formula; space group; method; atomic volume [Å³/atom]; lab value
tetragonal CdSb2; I4122, No. 98; DFT (r2SCAN); 32.2; -
orthorhombic Ti2VO4; Fdd2, No. 43; r²SCAN+U; 10.6; -
L12 ScGa3; Pm-3m, No. 221; DFT (r2SCAN); 16.9; volume 17.17 Å³/atom (diffraction)
monoclinic Pt5B2; C2/c, No. 15; DFT (r2SCAN); 13.4; -
monoclinic Ga2Ge2O7; P21/c, No. 14; DFT (r2SCAN); 12.0; -
V3MoO6; R3; r²SCAN+U+rVV10; 10.5; -
hexagonal PuGa3; P63/mmc, No. 194; DFT (r2SCAN); 19.5; -
B2 nickel monoaluminide; Pm-3m, No. 221; DFT (r2SCAN); 11.7; volume 11.96 Å³/atom (diffraction)
orthorhombic Ca2BN2Cl; Pnma, No. 62; DFT (r2SCAN); 16.9; volume 16.94 Å³/atom (diffraction)
trirutile nickel tantalate; -; hybrid DFT (HSE06); 11.3; volume 11.33 Å³/atom (diffraction)
orthorhombic BaB2Se6; Cmce, No. 64; HSE06+D3; 23.6; volume 24.85 Å³/atom (diffraction)
monoclinic AlSb2S4Br; C2/m, No. 12; r²SCAN+rVV10; 23.0; -
tetragonal Zr3Pd4Bi4; I-42m, No. 121; DFT (r2SCAN); 24.3; -
tetragonal Li2AgAsS4; I-42m, No. 121; DFT (r2SCAN); 20.8; -
cubic La12Co6Ag; Im-3, No. 204; DFT (r2SCAN); 27.6; -
paraelectric antimony sulphoiodide; Pnma, No. 62; r²SCAN+rVV10; 30.1; volume 29.49 Å³/atom (diffraction)
γ-calcium orthosilicate; -; DFT (r2SCAN); 13.7; volume 13.72 Å³/atom (diffraction)
Ca3AsN; Pm-3m; DFT (r2SCAN); 21.3; Ca3AsN (Pnma): volume 21.45 Å³/atom (diffraction)
cubic Rb2LiTlF6; Fm-3m, No. 225; DFT (r2SCAN); 15.3; -
tetragonal Sr2CuTeO6 (strontium copper tellurate); I4/m, No. 87; hybrid DFT (HSE06); 12.5; volume 12.49 Å³/atom (diffraction)
orthorhombic NaP5; Pnma, No. 62; DFT (r2SCAN); 21.1; -
rock-salt lithium iodide; -; DFT (r2SCAN); 27.3; volume 27.00 Å³/atom (diffraction)
rhombohedral BeGaPSe; R3m, No. 160; DFT (r2SCAN); 19.0; -
orthorhombic K3PO4 (TKP); Pnma, No. 62; DFT (r2SCAN); 16.8; -
Hf2TiN2; C2/m; DFT (r2SCAN); 13.0; -
tetragonal ZnBeTe2; P-4m2, No. 115; r²SCAN+rVV10; 25.3; -
monoclinic SrAg2MnV2O8; C2/c, No. 15; hybrid DFT (HSE06); 13.7; volume 13.45 Å³/atom (diffraction)
orthorhombic Ba4AsBr5; Immm, No. 71; r²SCAN+rVV10; 39.6; -
delafossite CuInO2; R-3m; r²SCAN+rVV10; 13.5; volume 13.60 Å³/atom (diffraction)
schreibersite (triiron phosphide); -; DFT (r2SCAN); 11.4; -
monoclinic Li2Mn3TiO8; C2/m, No. 12; r²SCAN+U; 10.3; -
monoclinic SnVO2; C2/m, No. 12; r²SCAN+U; 13.6; -